1. B2 AuCd in Pm-3m: PET-OMat-S (machine-learned potential) (remark: without LO-TO splitting) top optical phonon 109 cm-1
2. SnIn<sub>2</sub>Cd<sub>3</sub>O<sub>8</sub> in #8: MACE-MPA-0 (machine-learned potential) (remark: without LO-TO splitting) top optical phonon 606 cm-1
3. Nb<sub>2</sub>AlKO<sub>6</sub> in #123: DFT-PBE (remark: without LO-TO splitting) top optical phonon 708 cm-1
4. ZrSi<sub>5</sub>C<sub>6</sub> in #156: GFN1-xTB (tight binding) (remark: without LO-TO splitting) top optical phonon 833 cm-1
5. Hf2SSe3, sheet, +6% biaxial strain in its plane: CHGNet 0.3.0 (machine-learned potential) (remark: without LO-TO splitting) top optical phonon 229 cm-1
6. MgBe<sub>3</sub>O<sub>4</sub> in #6: MACE-MPA-0 (machine-learned potential) (remark: without LO-TO splitting) top optical phonon 859 cm-1
7. rock-salt HfN in Fm-3m: DFT-PBEsol (remark: without LO-TO splitting) top optical phonon 509 cm-1
8. HfTiO4 in I-4m2, -0.75% biaxial strain in the (001) plane: PET-MAD-S 1.6 (machine-learned potential) (remark: without LO-TO splitting) top optical phonon 693 cm-1
9. AcBr<sub>3</sub> in #176: r²SCAN+D4 (remark: without LO-TO splitting) top optical phonon 155 cm-1
10. 3C-SiC in F-43m, +2% biaxial strain in the (001) plane, other dimensions held: DFT-PBEsol (remark: without LO-TO splitting) top optical phonon 752 cm-1; vs measured: unstrained SiC (3C (zinc blende), F-43m): highest zone-centre phonon 797.5 cm⁻¹ (292 K, FTIR reflectance)
11. SnGe<sub>9</sub> in #44: PET-OMat-S (machine-learned potential) (remark: without LO-TO splitting) top optical phonon 270 cm-1
12. L12 ZnPt<sub>3</sub>: DFT-PBEsol (remark: without LO-TO splitting) top optical phonon 199 cm-1
13. La2NiTiO6 in P4/mmm: SevenNet-l3i5 (machine-learned potential) (remark: without LO-TO splitting) top optical phonon 657 cm-1
14. L12 Pt<sub>3</sub>Ti in #221: DFT-PBEsol (remark: without LO-TO splitting) top optical phonon 178 cm-1
15. ZrGeSiO6 in P2: rigid-ion Morse (force field) (remark: without LO-TO splitting) top optical phonon 1073 cm-1
16. Al<sub>2</sub>CoRh in #123, uniaxial [100] strain of -0.75%: RPBE (remark: without LO-TO splitting) top optical phonon 374 cm-1
17. B<sub>4</sub>P<sub>3</sub>N in #215: DFT-r2SCAN (remark: without LO-TO splitting) top optical phonon 887 cm-1
18. Ni<sub>6</sub>PtFe in #123: EAM (force field) (remark: without LO-TO splitting) top optical phonon 308 cm-1
19. Hf<sub>3</sub>Sr<sub>2</sub>BaO<sub>9</sub> in #164: SevenNet-0 (machine-learned potential) (remark: without LO-TO splitting) top optical phonon 795 cm-1
20. SnSSe in #10: MACE-MPA-0+D3(BJ) (machine-learned potential) (remark: without LO-TO splitting) top optical phonon 291 cm-1
21. cooperite (PtS), +2% biaxial strain in (001), no Poisson relaxation: GFN1-xTB (tight binding) (remark: doubtful: it relaxed to a cell whose proportions differ from the given one's by over 8%; without LO-TO splitting) top optical phonon 353 cm-1
22. TiHfPb<sub>2</sub>O<sub>6</sub> in #25: DFT-r2SCAN (remark: without LO-TO splitting) top optical phonon 729 cm-1
23. In<sub>3</sub>BP<sub>2</sub>As<sub>2</sub> in #25: DFT-r2SCAN (remark: without LO-TO splitting) top optical phonon 585 cm-1
24. TaScO<sub>4</sub> in #14: SevenNet-0 (machine-learned potential) (remark: without LO-TO splitting) top optical phonon 825 cm-1